Calculated properties

AlGaO3 (R-3, rhombohedral)
functional: DFT (PBE)
calculated lowest direct band-gap energy E_dir: 3.917 eV
measured: AlGaO3 (alloy, R-3c): band gap = 6.45 eV (film, XPS energy-loss onset)